Calculated properties

When WSCl₄ (tungsten sulfide tetrachloride) [P1̄, #2] is calculated with r²SCAN+D3(BJ), the heat of formation is -1.04 eV per atom.

When La₂HfZrN₂O₄ [C2, #5] is calculated with r²SCAN+D3(BJ) (remark: without LO-TO splitting), the highest Γ-point phonon frequency is 835 1/cm.

When Ba3OS2 [P-3m1] is calculated with DFT-r2SCAN, the mean atomic volume is 28.7 Å3/atom.

When Rb3KS2 [P-4m2] is calculated with SCAN+rVV10, the electron effective mass m* is 0.36 m0.

We ran LDA (VWN) on Zr2VRe [R-3m] and found that its magnetic moment is 0.00 μB/atom.

We ran DFT-PBEsol on GaAlB₂N₄ [R3m, #160] (under biaxial strain of +1% in the (0001) plane) and found that its mean atomic volume is 8.5 Å3/atom.

We ran PBE0 on MgCdGe₂As₄ [I4̄, #82] (ε = +2% along [100], all other strain components zero) and found that its lowest q = 0 optical phonon frequency ν_opt (minus sign if imaginary) is 62.20 1/cm.

We ran DFT (LDA) on VCrPt₄ [Pmmm, #47] and found that its DOS within ~0.4 eV of EF is 0.922 states/eV per atom, its spin polarisation in the vicinity of the Fermi level is 10.11 % and its largest local magnetic moment (spin contribution) is 0.841 Bohr magnetons.

When Ag2AsPN4 [I-4] is calculated with optB88-vdW, the Voigt–Reuss–Hill shear modulus is 56.79 GPa, the modulus of elasticity (Hill average) is 150.6 GPa, the highest Γ-point phonon frequency of the simulation cell is 879.2 1/cm, the formation energy referenced to the I4̄2d phases of AgPN₂ and AgAsN₂ is 6.774 meV atom⁻¹, the Poisson's ratio (Hill) is 0.326 and the polycrystalline longitudinal elastic wave velocity vl is 5.883 km s⁻¹.

When Pb₃C₂Ge [Imm2, #44] is calculated with MACE-MPA-0 (machine-learned potential), the heat of formation is 1.08 eV per atom.

We ran DFT-PBEsol on Li₂CuBi [F4̄3m, #216] and found that its Poisson's ratio (Hill) is 0.266, its polycrystalline longitudinal elastic wave velocity vl is 3.504 km s⁻¹, its speed of sound (shear waves, polycrystal) is 1.980 km s⁻¹ and its θD from elastic constants is 256.7 K.

We ran DFT-HSE06 on Co₂Cu₂Al [I4/mmm, #139] and found that its calculated band gap is 0.00 eV.

When Ba3Mn2O5 [Immm] is calculated with HISS (remark: not the ground state), the calculated band gap is 0.00 eV.

We ran rVV10 on HfZrS₂Se₂ [Cm, #8] (uniaxial strain ε = +3% along [010]) and found that its lowest q = 0 optical phonon frequency ν_opt (minus sign if imaginary) is 56.74 1/cm.

We ran DFT (LDA) on zinc-blende BeSe [F-43m] (+1% biaxial strain in the (001) plane, other dimensions held) (remark: without LO-TO splitting) and found that its highest Γ-point phonon frequency is 508 1/cm. When BeSe (F-43m) is measured, the highest zone-centre phonon is 501 cm⁻¹ (film, Raman scattering).

When Hf₂CB [P4/nmm, #129] is calculated with DFT-r2SCAN, the mean atomic volume is 13.2 Å3/atom.

When TiIrCoAl [F4̄3m, #216] (external pressure of 4 GPa) is calculated with DFT-r2SCAN, the lowest q = 0 optical phonon frequency ν_opt (minus sign if imaginary) is 200.4 1/cm.

We ran DFT-HSE06 on InAl₄P₅ [I4̄m2, #119] (remark: without LO-TO splitting) and found that its highest Γ-point phonon frequency is 478 1/cm.

When Pb2Ti3O8 [C2/m] is calculated with DFT-HSE06, the cell parameter a is 12.79 Å, the lattice parameter b is 5.976 Å, the c-axis length is 5.130 Å, the crystal density is 6.176 g/cc, the average nearest-neighbor distance is 1.987 Å and the cell angle beta (conventional cell) is 109.8 deg.

When CoGeSi [F4̄3m, #216] is calculated with DFT (LDA), the stiffness matrix element C44 is 63.32 GPa, the Poisson's ratio (Hill) is 0.347, the polycrystalline longitudinal elastic wave velocity vl is 5.886 km s⁻¹, the speed of sound (shear waves, polycrystal) is 2.848 km s⁻¹ and the θD from elastic constants is 404.0 K.

When chalcopyrite AgTlSe₂ is calculated with PET-OMAD-S (machine-learned potential), the stiffness matrix element C44 is 20.89 GPa, the Poisson's ratio (Hill) is 0.366, the polycrystalline longitudinal elastic wave velocity vl is 3.112 km s⁻¹, the speed of sound (shear waves, polycrystal) is 1.431 km s⁻¹ and the θD from elastic constants is 157.4 K.

We ran DFT-PBEsol on In3P2As [P-3m1] and found that its in-plane ρ0 × λ (⊥ c) is 10.88 10⁻¹⁶ Ω m², its bulk resistivity × MFP, c direction is 10.46 10⁻¹⁶ Ω m², its Poisson's ratio (Hill) is 0.301, its polycrystalline longitudinal elastic wave velocity vl is 4.508 km s⁻¹, its speed of sound (shear waves, polycrystal) is 2.407 km s⁻¹ and its θD from elastic constants is 289.8 K.

When BaCu₂O₂ [I4₁/amd, #141] is calculated with DFT-HSE06, the calculated minimum vertical band gap is 2.606 eV.

We ran DFT-r2SCAN on HfTiSi₂ [Amm2, #38] and found that its heat of formation is -0.80 eV per atom.

We ran PET-OMat-S (machine-learned potential) on Zr₄Pt₃NiGe₄ [R3m, #160] and found that its lowest q = 0 optical phonon frequency ν_opt (minus sign if imaginary) is 52.43 1/cm, its direction-averaged lattice contribution to the thermal conductivity at 300 K is 7.386 W/mK, its phonon thermal conductivity perpendicular to the c-axis at 300 K is 8.192 W/mK, its phonon thermal conductivity along the c-axis at 300 K is 5.773 W/mK and its isotopically pure lattice thermal conductivity κ_pure at 300 K, averaged over x, y and z is 7.549 W/mK.

When Cu₃Co₄Ge₂ [P3̄m1, #164] is calculated with HISS, the DOS within ~0.2 eV of EF is 0.224 states/eV per atom, the spin polarisation in the vicinity of the Fermi level is -13.20 % and the largest local magnetic moment (spin contribution) is 1.967 Bohr magnetons.

We ran DFT (LDA) on Fe₄PdPt₃ [I4/mmm, #139] and found that its magnetic moment is 1.61 μB/atom.

When CoPdGe₄ [R3̄m, #166] (under biaxial strain of -1% in the (0001) plane) is calculated with vdW-DF-cx, the DOS within ~0.2 eV of EF is 0.378 states/eV per atom.

When Mg₈Te₇O [P3m1, #156] is calculated with DFT-PBEsol, the mean atomic volume is 29.3 Å3/atom.

We ran RPA@r²SCAN on LiYOSe [R3m] and found that its heat of formation is -2.44 eV per atom.

When Al₂PAs [R3m, #160] (under biaxial strain of +2.25% in the (0001) plane) is calculated with DFT-HSE06, the calculated band gap is 2.07 eV.

When InAlPAs [Pmm2, #25] (uniaxial strain ε = -0.75% along [001]) is calculated with DFT-PBEsol (remark: without LO-TO splitting), the highest Γ-point phonon frequency is 403 1/cm.